Simulation summary

| crystal | space group | case | functional | remark | result | expt. |
|---|---|---|---|---|---|---|
| GaAl3P4 | P-43m, no. 215 | under biaxial strain of -0.8% in the (111) plane | GFN1-xTB (tight binding) | - | strain energy 1.271 meV atom⁻¹; average in-plane stress (σ_xx + σ_yy)/2 (tensile > 0) -1.238 GPa | - |
| MgSnO2 | Imma, no. 74 | under biaxial strain of +1% in the (001) plane | rev-vdW-DF2 | - | mean atomic volume 17.0 Å³/atom | - |
| Hf2LuKO6 | Amm2, no. 38 | external pressure of 15 GPa | PBEsol | - | lattice parameter along the a axis 7.992 Å; b lattice parameter 5.537 Å; lattice parameter c 5.637 Å; D_calc 8.881 g cm⁻³; average nearest-neighbor distance 2.078 Å; mean bond length between the Lu site and its 5 nearest neighbours 2.282 Å | - |
| ε-Ti2N | - | - | r2SCAN | - | formation energy per atom -1.48 eV atom⁻¹ | formation enthalpy = -397.4 kJ/mol, or -1.373 eV/atom (handbook value quoted as experimental) |
| AlGaInSb3 | Imm2, no. 44 | under biaxial strain of -2% in the (100) plane | PBEsol | - | lattice parameter along the a axis 4.498 Å; b lattice parameter 4.353 Å; lattice parameter c 18.32 Å; D_calc 5.340 g cm⁻³; average nearest-neighbor distance 2.661 Å; minimum first-shell coordination distance d_min of Al 2.638 Å | - |
| BiAsCr2O6 | R3, no. 146 | - | PET-OMat-S (machine-learned potential) | - | mean atomic volume 12.6 Å³/atom | - |
| MoTiN2 | R-3m, no. 166 | - | PBEsol | - | formation energy per atom -1.16 eV atom⁻¹ | - |
| SnCu3CdSiO8 | R3m, no. 160 | under biaxial strain of -3% in the (0001) plane | HSE06 | - | largest atomic spin magnetic moment 0.744 Bohr magnetons | - |
| ReWS4 | P-6m2, no. 187 | external pressure of 6 GPa | PBEsol | - | net magnetic moment μ 0.00 μB per atom | - |
| Mg4TeSe3 | R3m, no. 160 | under biaxial strain of -3% in the (0001) plane | SevenNet-0 (machine-learned potential) | - | mean atomic volume 27.5 Å³/atom | - |
| LuF3 | P-3m1, no. 164 | +3% shear deformation between [1-100] and [11-20] | LDA | - | computed VBM–CBM gap 6.38 eV | - |
| SiO2 | Fd-3m | +2.4% uniaxial strain along [111] | Vashishta (force field) | without LO-TO splitting | highest Γ-point phonon frequency 546 1/cm | unstrained SiO2 (rutile (stishovite), P42/mnm): highest zone-centre phonon = 967 cm⁻¹ (Raman scattering) |
| Mg2AsBr | R3m, no. 160 | - | PET-OMat-S (machine-learned potential) | - | G_H 8.95 GPa; Young's modulus (Voigt–Reuss–Hill average) 23.55 GPa; single-crystal elastic constant C11 56.42 GPa; single-crystal elastic constant C12 33.22 GPa; single-crystal elastic constant C13 8.56 GPa; single-crystal elastic constant C33 19.09 GPa | - |
| HInO2 | Pmn21, no. 31 | under biaxial strain of -3.6% in the (001) plane | GW (G0W0@PBE) | - | computed direct band gap 3.300 eV | HInO2 (Pmn21): optical gap = 3.7 eV (at an unstated temperature, by diffuse reflectance, on a powder) |
| high-temperature tetragonal NbPO5 | - | +2.25% shear deformation between [001] and [100] | HSE06@PBE | - | computed direct band gap 5.630 eV | - |
| SnGe9 | Imm2, no. 44 | - | PET-OMAD-S (machine-learned potential) | - | mean atomic volume 23.9 Å³/atom | - |
| TiAs | Fm-3m, no. 225 | under biaxial strain of -4.5% in the (001) plane | PET-OMat-S (machine-learned potential) | - | mean atomic volume 16.2 Å³/atom | - |
| FeB-type HfSi | - | under biaxial strain of +0.5% in the (001) plane | PBE | - | computed VBM–CBM gap 0.00 eV | - |
| InYN2 | P4/mmm, no. 123 | +2% [110] uniaxial strain | PBE | - | mean atomic volume 14.1 Å³/atom | - |
| ZnSnPBi | Pmm2, no. 25 | - | MACE-MPA-0 (machine-learned potential) | - | mean atomic volume 28.6 Å³/atom | - |
| TaN | P63/mmc, no. 194 | under biaxial strain of -1.5% in the (11-20) plane | r2SCAN | - | mean atomic volume 10.4 Å³/atom | unstrained TaN (P63/mmc): volume = 9.89 Å³/atom (diffraction) |
| Co5Re3 | Pmm2, no. 25 | under biaxial strain of -2.4% in the (010) plane | PBEsol | - | computed VBM–CBM gap 0.00 eV | - |
| In2Cu | I4/mcm | at 20 GPa | PBEsol | - | computed VBM–CBM gap 0.00 eV | - |
| Al2GaInO6 | R3, no. 146 | R3 atomic arrangement with 25% mixed pairs | PBE0@PBE | - | computed VBM–CBM gap 5.71 eV | - |